crystal, symmetry, case, functional, result, experiment
trigonal Cd1 Hg1 Se1 Te1, P3m1, -, DFT-PBEsol, bulk modulus B0 45 GPa, -
CaCu5-type LaCu₅, -, -, DFT-PBEsol, calculated band gap Eg 0.0 eV, "band gap 0 eV (Haucke compound, a metal, no gap)"
Li2AuIn, F-43m, -, DFT (LDA), atomic volume 16 A^3/atom, volume 16.90 Å³/atom (diffraction)
rock-salt SrS, Fm-3m, +3.6% uniaxial strain along [111], DFT-PBE, calculated Eg^dir 2.849 eV, "unstrained SrS (NaCl structure, Fm-3m): smallest direct gap 4.83 eV (2 K, at X)"